Simulation summary

Q: What does DFT (LDA) give for an I dopant on a S site in a sheet of MoS$_2$ (7.14% I doping) (remark: doubtful)?
A: The E$_{vac}$ − E$_F$ is 4.6 eV.

Q: What does DFT-PBEsol give for the (101) surface of L10 NiFe in P4/mmm (8.2 Å film)?
A: The E$_{vac}$ − E$_F$ is 4.8 eV.

Task: estimate the DFT (LDA) result for a MoCo$_6$Si$_6$(10$\bar{1}$1) slab in P6/mmm, hexagonal (11.0 Å thick).
Answer: E$_{vac}$ − E$_F$ 5.1 eV

Q: What does RPBE give for a fluorite-type Al$_2$Pt(1 1 1) slab in Fm$\bar{3}$m, cubic (13.6 Å thick)?
A: The E$_{vac}$ − E$_F$ is 4.0 eV.

Task: estimate the vdW-DF-cx result for a Ta$_2$TiN$_3$(0 0 1) slab in I4/mmm, tetragonal (6.5 Å thick).
Answer: E$_{vac}$ − E$_F$ 2.6 eV

Q: What does DFT (LDA) give for a sheet of NbGaS$_2$Se$_2$ in Pm, monoclinic (2 monolayers) (remark: doubtful)?
A: The E$_{vac}$ − E$_F$ is 5.6 eV.

Task: estimate the DFT-PBEsol result for an Al$_4$Ti(11$\bar{2}$0) slab in R$\bar{3}$m, rhombohedral (4.4 Å thick).
Answer: E$_{vac}$ − E$_F$ 4.0 eV

Task: estimate the vdW-DF-cx result for an Al$_3$Ni(11$\bar{2}$0) slab in R$\bar{3}$m, rhombohedral (8.4 Å thick).
Answer: E$_{vac}$ − E$_F$ 4.0 eV

Q: What does DFT-PBEsol give for the (010) surface of MgIn2 in C2/m (10.8 Å film) (remark: doubtful)?
A: The E$_{vac}$ − E$_F$ is 4.0 eV.

Task: estimate the DFT-PBEsol result for an In$_2$Cu(0 1 0) slab in C2/m, monoclinic (3.5 Å thick).
Answer: E$_{vac}$ − E$_F$ 4.0 eV

Task: estimate the DFT-PBE result for the (100) surface of RuNi3 in Pmmn (8.2 Å film).
Answer: E$_{vac}$ − E$_F$ 5.1 eV

Task: estimate the DFT-PBEsol result for the (001) surface of α-Sr2VO4 in I4/mmm (6.3 Å film).
Answer: E$_{vac}$ − E$_F$ 1.8 eV

Q: What does DFT-PBE give for the (001) surface of TiB in Pnma (6.9 Å film)?
A: The E$_{vac}$ − E$_F$ is 3.6 eV.

Task: estimate the DFT (LDA) result for a sheet of In$_2$SbCl in P$\bar{6}$m2, hexagonal (3 monolayers) (remark: doubtful).
Answer: E$_{vac}$ − E$_F$ 3.6 eV

Q: What does DFT-PBE give for a rock-salt ZrN(0 0 1) slab (6.9 Å thick)?
A: The E$_{vac}$ − E$_F$ is 2.2 eV.
Measurements on ZrN (Fm-3m) find a work function of 3.9 eV.

Task: estimate the DFT-PBEsol result for a δ-HfN(0 0 1) slab (11.3 Å thick).
Answer: E$_{vac}$ − E$_F$ 2.4 eV
In the lab, HfN (Fm-3m) shows a work function of 3.7 eV.

Task: estimate the DFT-PBE result for the (100) surface of CaAg in Cmcm (6.2 Å film).
Answer: E$_{vac}$ − E$_F$ 3.3 eV

Q: What does DFT-PBE give for a TaHfC$_2$(11$\bar{2}$0) slab in R$\bar{3}$m, rhombohedral (4.8 Å thick)?
A: The E$_{vac}$ − E$_F$ is 3.5 eV.

Task: estimate the DFT-PBE result for a D022 Al$_3$Ti(1 0 0) slab (9.5 Å thick).
Answer: E$_{vac}$ − E$_F$ 4.3 eV

Task: estimate the DFT-PBE result for a (10-10) film of MoTiN$_2$ (approximately 7 Å thick, with P on the outermost N sites).
Answer: E$_{vac}$ − E$_F$ 5.0 eV

Task: estimate the DFT-r2SCAN result for a Sn$_4$Cu$_3$Au(0 1 0) slab in C2/m, monoclinic (8.4 Å thick).
Answer: E$_{vac}$ − E$_F$ 4.6 eV

Task: estimate the DFT (LDA) result for a Ni$_3$Ge$_2$(11$\bar{2}$0) slab in P$\bar{6}$m2, hexagonal (7.7 Å thick).
Answer: E$_{vac}$ − E$_F$ 5.1 eV

Q: What does r2SCAN+D3(BJ) give for a sheet of 2H-NbSe$_2$ in P6$_3$/mmc, hexagonal (2 monolayers)?
A: The E$_{vac}$ − E$_F$ is 5.7 eV.
Experimentally, NbSe2 (P63/mmc) has a work function of 5.9 eV.

Task: estimate the DFT-PBE result for a Zn$_2$PdPt(1 1 0) slab in Cmcm, orthorhombic (10.4 Å thick).
Answer: E$_{vac}$ − E$_F$ 4.7 eV

Q: What does SCAN give for a Ti$_2$HfN$_3$(10$\bar{1}$0) slab in P$\bar{3}$m1, trigonal (5.3 Å thick)?
A: The E$_{vac}$ − E$_F$ is 4.1 eV.

Task: estimate the DFT-PBE result for a ZnNa$_2$(1 0 1) slab in I4/mcm, tetragonal (6.7 Å thick).
Answer: E$_{vac}$ − E$_F$ 2.8 eV

Task: estimate the AM05 result for a TiScN$_2$(0 1 0) slab in Pmmn, orthorhombic (8.8 Å thick).
Answer: E$_{vac}$ − E$_F$ 2.7 eV

Q: What does PBE+D3 give for an AgCd(11$\bar{2}$0) slab in P$\bar{6}$m2, hexagonal (6.0 Å thick)?
A: The E$_{vac}$ − E$_F$ is 4.1 eV.

Q: What does DFT (LDA) give for a PdSb$_2$(0 0 1) slab in C2/c, monoclinic (15.0 Å thick)?
A: The E$_{vac}$ − E$_F$ is 4.8 eV.

Task: estimate the DFT-PBE result for an Al$_2$NiRh(1 1 0) slab in P4/mmm, tetragonal (8.4 Å thick).
Answer: E$_{vac}$ − E$_F$ 4.8 eV

Q: What does DFT-PBEsol give for the (100) surface of Fe3PtNi2 in C2/m (3.8 Å film)?
A: The E$_{vac}$ − E$_F$ is 4.3 eV.

Task: estimate the WC result for a NiPtRu$_2$(1 1 0) slab in P4mm, tetragonal (9.5 Å thick).
Answer: E$_{vac}$ − E$_F$ 5.2 eV